Simulation summary

Task: estimate the PET-OMat-S (machine-learned potential) result for trigonal Nb2ZrCN2 [No. 156].
Answer: lowest optical phonon at the zone centre (negative if imaginary) 111.2 cm⁻¹

Task: estimate the SCAN result for NbC [P63/mmc] (remark: doubtful).
Answer: mean Fermi velocity 4.433 10⁵ m/s

Task: estimate the PET-MAD-S 1.6 (machine-learned potential) result for trigonal TaVN [No. 156].
Answer: lowest optical phonon at the zone centre (negative if imaginary) 101.3 cm⁻¹

Q: What does PET-OMat-S (machine-learned potential) give for hexagonal LiCu2 [No. 191]?
A: The bulk modulus is 82 GPa.

Task: estimate the DFT-LDA result for tetragonal TiSiC2 [No. 115].
Answer: bulk modulus 199 GPa

Task: estimate the LAK result for L12 Pt3Cd.
Answer: density of states within about 0.4 eV of the Fermi level 0.764 states/eV per atom

Task: estimate the DFT (PBEsol) result for tetragonal Hf2Ge [No. 140].
Answer: volume 18.8 Å³/atom

Task: estimate the DFT (PBEsol) result for Na2Te [Fm-3m] (-1.6% biaxial strain in the (001) plane).
Answer: volume 31.0 Å³/atom
Experimentally, unstrained Na2Te (Fm-3m) has a volume of 32.60 Å³/atom (diffraction).